First-principles data

- strontianite (SrCO3): r2SCAN+rVV10 a-axis length 5.915 Å, b lattice parameter 5.099 Å, unit-cell edge length c 8.399 Å; vs experiment: a = 5.11 Å (oP20, on the paper's own axes)
- Na3WO4Cl (P4/nmm): r²SCAN average volume per atom 17 Å³ per atom; vs experiment: volume = 16.83 Å³/atom (293 K, diffraction)